DFT results

Cu$_{2}$CdGeTe$_{2}$Se$_{2}$ (space group C2, No. 5) by r2SCAN+rVV10 → average volume per atom 25.4 A^3/atom
Nb$_{4}$As$_{3}$ (space group Cmcm, No. 63) by GGA-PBEsol → average volume per atom 17.1 A^3/atom [experiment: volume = 17.33 Å³/atom (diffraction)]